First-principles data

Cd3Sb2I6 (P-3m1)
functional: r2SCAN+rVV10
magnetic moment per atom: 0.0 μB/atom

pilsenite (Bi4Te3)
functional: r2SCAN+rVV10
cell volume per atom: 35 Å³ per atom
measured: volume 34.22 Å³/atom (diffraction)

NaCu4Cd2ZnGa4 (P4/mbm), (210)-oriented surface
functional: r2SCAN meta-GGA
surface energy γ: 0.9 J m⁻²

zirconium tantalum tungsten carbide (ZrTaWC3) (C2/m)
functional: r2SCAN meta-GGA
ρ_calc: 11.99 g/cm³
E_hull (compound itself excluded from the hull): 123 meV atom⁻¹
cohesive energy per atom: 7.94 eV atom⁻¹
density of states at the Fermi level: 0.26 per eV per atom

cesium lanthanum silver selenide (CsLa2AgSe4) (Cmcm)
functional: HSE06 hybrid DFT
calculated energy gap: 2.1 eV

tungsten ruthenium nitride (W2RuN) (P6_3/mmc), (10-10)-oriented surface
functional: r2SCAN meta-GGA
surface energy γ: 2.3 J m⁻²

tetragonal chalcocite (Cu2S)
functional: r2SCAN+rVV10
magnetic moment per atom: 0.0 μB/atom

SrTeSe3 (Pnma)
functional: r2SCAN+rVV10
heat of formation: -1.0 eV atom⁻¹

intermetallic Mg2NiCuZn2 (C2/m)
functional: HSE06 hybrid DFT
heat of formation: -0.2 eV atom⁻¹

MgAl4SiAs6 (P-42_1m)
functional: HSE06 hybrid DFT
calculated energy gap: 2.0 eV

nickel hafnium titanium oxide (NiHfTi12O28) (C2/m), (101)-oriented surface, on: anion
functional: r2SCAN+U
ΔE_H* (anion site): -2.92 eV

potassium copper zirconium selenide (KCuZrSe3) (Cmcm)
functional: r2SCAN meta-GGA
ρ_calc: 4.90 g/cm³
E_hull (compound itself excluded from the hull): -57 meV atom⁻¹
cohesive energy per atom: 4.33 eV atom⁻¹

intermetallic Ca2Y7Pd6 (R3)
functional: r2SCAN meta-GGA
B0: 65 GPa

ThSiS4 (I4_1/amd)
functional: r2SCAN meta-GGA
magnetic moment per atom: 0.0 μB/atom

ZnGeTe2 (P3m1), (11-20)-oriented surface
functional: r2SCAN+rVV10
surface energy γ: 0.4 J m⁻²

Li4AlB8 (I4/mmm)
functional: r2SCAN meta-GGA
cell volume per atom: 10 Å³ per atom

scandium gallium nitride (Sc6Ga2N) (Fm-3m)
functional: r2SCAN meta-GGA
B0: 86 GPa

CsV8MoSn6Sb5 (Cmmm)
functional: r2SCAN+rVV10
magnetic moment per atom: 0.0 μB/atom

BaLu2O4 (Pnma)
functional: HSE06 hybrid DFT
calculated minimum direct band gap: 4.71 eV
calculated band gap with SOC: 4.69 eV
ρ_calc: 8.78 g/cm³
E_hull (compound itself excluded from the hull): 0 meV atom⁻¹

ZnReO3F3 (Pmn2_1)
functional: HSE06 hybrid DFT
calculated energy gap: 4.7 eV

calcium ferrite-type MgAl2O4 (Pnma)
functional: G0W0@r2SCAN
calculated Eg (G0W0): 8.84 eV

Ra24Si8O39(O2) (I4/m), no spin
functional: r2SCAN meta-GGA
heat of formation: -3.0 eV atom⁻¹

barium platinum silicide (Ba4Pt3Si20) (Pm-3n), (100)-oriented surface
functional: r2SCAN meta-GGA
surface energy γ: 1.1 J m⁻²

KGe3P3 (C2/m)
functional: r2SCAN+rVV10
B0: 27 GPa